Within r2SCAN, NbGaSi (Cmcm) is found to have a unscreened plasma energy of free electrons of 3.36 eV, a least unscreened plasma energy over polarisations of 2.59 eV, a lowest plasmon of 18.81 eV, a sunlight absorbed by an opaque piece of 50 %, a daylight through a 10 nm film of 19 % and a width of hyperbolic range of 0.06 eV. C22H30N2O12 (P-1) was studied in r²SCAN+rVV10, where its field gradient Vzz (N) equals -4.00 ×10²¹ V/m², its field gradient's asymmetry (N) equals 0.08, its quadrupole coupling size (N) equals 1.98 MHz and its highest NQR line (N) equals 1.52 MHz. La8Co3Ir2 (C2/m) was studied in r2SCAN, where its net magnetic moment equals 0.00 μB/atom. Within r2SCAN, Hf2ZrZn6 (P6/mmm) is found to have a calculated band gap with spin-orbit coupling of 0.00 eV. Within r2SCAN, Sc2Mg (I4/mmm) is found to have an interband ε2 (0.5 eV) of 52, an interband ε2 (0.75 eV) of 41, an interband ε2 (1 eV) of 28, an interband ε2 (1.25 eV) of 22, an interband ε2 (1.5 eV) of 22 and an interband ε2 (2 eV) of 21. ZnVO3 (Pnma) was studied in r²SCAN+U, where its Neel temperature equals 86 K, its mean field temperature equals 127 K, its Curie Weiss temperature equals 33 K, its magnon bandwidth equals 110 meV, its fastest magnon speed equals 14 km/s and its slowest magnon speed equals 11 km/s. Within HSE06, magnesium potassium phosphate (KMgPO4) (P2_1/c) is found to have a calculated least direct gap of 6.55 eV and a calculated band gap with spin-orbit coupling of 6.50 eV. Within r²SCAN+rVV10 shifted to the HSE06 gap, KCrAs2OSe6 (C2) is found to have a calculated onset above band gap of 0.12 eV, an onset of direct absorption at 10 per μm of 2.40 eV, a direct absorption at 589 nm of 1.9 per μm and an efficiency of an ideal solar cell 0.5 μm thick by direct absorption of 20.5 %. La6CoTe2 (P-62m) was studied in r²SCAN+rVV10, where its log moment slope with log volume equals 4.96 and its hydrostatic bulk modulus equals 50.3 GPa. Within r²SCAN+rVV10, TlLaTiO4 (P4/nmm) is found to have a calculated least direct gap with spin-orbit coupling of 2.82 eV. Within r2SCAN, Pd7AuTe2 (I4/mmm) is found to have a states at the Fermi level per eV per atom of its element (Pd 4d) of 0.51, a states at the Fermi level per eV per atom of its element (Au 5d) of 0.25, a states at the Fermi level per eV per atom of its element (Te 5s) of 0.041 and a states at the Fermi level per eV per atom of its element (Te 5p) of 0.76. Na2CaGdF8 (I-4m2) was studied in r2SCAN, where its magnetisation equals 0.44 T and its spin polarisation at Fermi level equals 99 %. Within r2SCAN, MoNi2Pt (Pnma) is found to have a nearest neighbours (Mo–Ni) of 2.47 Å and a nearest neighbours (Ni–Pt) of 2.57 Å. Cs2MoC2O4S5 (Pna21) was studied in r2SCAN, where its volume equals 22.9 Å³/atom. Experiment gives it a volume of 22.09 Å³/atom (diffraction). Ag2FeSiS4 (Pc) was studied in r2SCAN, where its net magnetic moment equals 0.00 μB/atom. AuSbCl6 (P-1) was studied in HSE06, where its calculated band gap equals 1.88 eV.